crystal	space group	lab value	method	result
cubic Br6 Sn1 Tl2	Fm-3m, No. 225	-	HSEsol	net magnetic moment 0.0 μB per atom
tetragonal Ba3 O5 Ti1	I4/mcm, No. 140	-	r2SCAN	net magnetic moment 0.0 μB per atom
tetragonal H4 N2 V5	I4/mmm, No. 139	-	PBE	net magnetic moment 0.0 μB per atom
monoclinic Cr3 Fe2 Na5 S10	C2/m, No. 12	-	r2SCAN	formation energy -1.1 eV per atom
monoclinic Au1 Ba2 Ge2 Ir1	P21, No. 4	-	PBE	net magnetic moment 0.0 μB per atom
LaNi3Cu2	P6/mmm	-	r2SCAN	density 8.47 g/cm³; energy above competing phases 1 meV/atom; cohesive energy 4.50 eV/atom; states at Fermi level 0.57 per eV per atom
triclinic Ag1 F3 Li1	P-1, No. 2	-	r2SCAN	largest atomic moment 0.54 μB; magnetisation 0.00 T; lead of parallel spins over the best other order -28 meV per magnetic atom
AgPO3	R3	-	PBE	formation energy -1.5 eV per atom
monoclinic Li1 O6 Sb1 Si2	Cc, No. 9	-	r2SCAN	volume 15 Å³ per atom
orthorhombic Bi1 Cl2 Cu1 S1	Cmcm, No. 63	-	r2SCAN	density 5.68 g/cm³; energy above competing phases 31 meV/atom; cohesive energy 3.08 eV/atom
tetragonal Ni2 Re4 Ti3	I4/mmm, No. 139	-	r2SCAN	density 13.24 g/cm³; cohesive energy 6.34 eV/atom; states at Fermi level 0.50 per eV per atom
orthorhombic B1 Li1 Ru1	Fdd2, No. 43	-	r2SCAN	density 5.50 g/cm³; cohesive energy 4.96 eV/atom; states at Fermi level 0.30 per eV per atom
YF3	Pnma	volume = 11.95 Å³/atom (diffraction)	PBE	volume 13 Å³ per atom
cubic Pa1 Rb1 S3	Pm-3m, No. 221	-	HSE06	calculated band gap 2.1 eV
MnGeP2 chalcopyrite	-	-	PBE	density 3.87 g/cm³; energy above competing phases 275 meV/atom; cohesive energy 3.74 eV/atom
Sr2SeCl2	P-3m1	-	PBE	net magnetic moment 0.0 μB per atom
Fe3Co2	I4/mmm	-	r2SCAN	net magnetic moment 2.5 μB per atom
orthorhombic Se2 Th1	Pnma, No. 62	-	HSE06	calculated least direct gap 1.13 eV
Rb2FeTiO4	I-4	-	r2SCAN+U	net magnetic moment 0.0 μB per atom
monoclinic As1 Pt1 U1	Cc, No. 9	-	r2SCAN	density 13.17 g/cm³; energy above competing phases 38 meV/atom; cohesive energy 5.65 eV/atom; states at Fermi level 0.72 per eV per atom
orthorhombic Ag1 Ba1 Se3 Y1	Cmcm, No. 63	-	r2SCAN+rVV10	formation energy -1.8 eV per atom
orthorhombic B8 Ta3	Cmmm, No. 65	-	r2SCAN	bulk modulus 278 GPa
tetragonal Hg1 Li2 Mg1 Sb2	P-4m2, No. 115	-	r2SCAN+rVV10	formation energy -0.5 eV per atom
orthorhombic K5 Na1 S3	Imm2, No. 44	-	HSEsol	formation energy -1.1 eV per atom